According to DFT-PBE, MnCu₂ (#227) has a heat of formation of 0.13 eV atom⁻¹.
According to DFT (r2SCAN), InNbO4 (P2/c) has a cell volume per atom of 12.1 Å3/atom. When InNbO4 (P2/c) is measured, the volume is 11.96 Å³/atom (diffraction).
At the r2SCAN+rVV10 level, TaCl (#173) (spin-unpolarized) shows a heat of formation of -0.53 eV atom⁻¹.
At the r2SCAN+U level, K2CrOF5 (Cmcm) (remark: the magnetic order is undecided) shows a total magnetic moment per atom of 0.00 μB per atom.
At the derived from the filling of voids (a learned potential's choice of filling) level, CuNiCo₃O₈ (#8) (element: Li) shows a Li insertion capacity of 62 mAh/g.
At the DFT (r2SCAN) level, Li₄Hf₄Os₃ (#139) shows a heat of formation of -0.32 eV atom⁻¹.
At the DFT (r2SCAN) level, CrVO₄ (#9) shows a ρ of 4.65 g/cm3, a signed distance to the hull of all other phases (positive above) of 39 meV atom⁻¹ and a cohesive energy per atom of 5.71 eV atom⁻¹.
At the DFT (r2SCAN) level, Mn4FeCo2 (P4/nmm) shows a DOS at the Fermi level of 0.328 per eV per atom.
At the hybrid DFT (HSE06) level, Rb₂SnTe₃ (#12) shows a computed energy band gap of 1.42 eV.
At the AFQMC on cohesion (with the RPA's size correction) level, SD-Li₂PO₂N shows an AFQMC cohesive energy of 4.93 eV atom⁻¹ and a correlation fraction of the cohesive energy (E_coh^corr/E_coh) of 37 %.
According to DFT (r2SCAN), NiAl3 (Fm-3m) has a ρ of 4.20 g/cm3, a cohesive energy per atom of 3.93 eV atom⁻¹ and a DOS at the Fermi level of 0.52 per eV per atom. Experimentally, NiAl3 (Pnma) has a density of 4 g/cm³.
According to DFT (r2SCAN), Tl₅BiO₄ (#1) (spin-unpolarized) has a computed minimum direct energy gap of 1.38 eV.
According to r2SCAN+rVV10, PbFeSbBr₇ (#2) (remark: the magnetic order is undecided) has a total magnetic moment per atom of 0.40 μB per atom.
At the r2SCAN+rVV10 level, Lu2TeO6 (P42/mnm) shows a total magnetic moment per atom of 0.00 μB per atom.
According to DFT (r2SCAN), TaVCoB5 (R-3m) has a total magnetic moment per atom of 0.00 μB per atom.
At the DFT (r2SCAN) level, LiHB₂O₄ (#4) shows a heat of formation of -2.26 eV atom⁻¹.
At the DFT-PBE level, HfVGe (#139) shows a cell volume per atom of 16.7 Å3/atom.
At the DFT (r2SCAN) level, MnIn2SnP4 (I-4) shows a ρ of 4.42 g/cm3, a signed distance to the hull of all other phases (positive above) of 42 meV atom⁻¹ and a cohesive energy per atom of 3.42 eV atom⁻¹.
According to DFT (r2SCAN), Np₂In₅Sn (#123) has a ρ of 9.62 g/cm3, a signed distance to the hull of all other phases (positive above) of 36 meV atom⁻¹, a cohesive energy per atom of 3.38 eV atom⁻¹ and a DOS at the Fermi level of 0.47 per eV per atom.
According to r2SCAN+U, KFeF5 (C2/c) has a cell volume per atom of 14.5 Å3/atom.
According to DFT (r2SCAN), YZnGa (#194) has a total magnetic moment per atom of 0.00 μB per atom.
At the r2SCAN+rVV10 level, BaAu₂SnSe₄ (#23) shows a total magnetic moment per atom of 0.00 μB per atom.
At the DFT (r2SCAN) level, Ti4Co5Si2As2 (Cmm2) shows a total magnetic moment per atom of 0.10 μB per atom.
According to r2SCAN+U, K₂MnVCl₆ (#225) has a ρ of 2.63 g/cm3.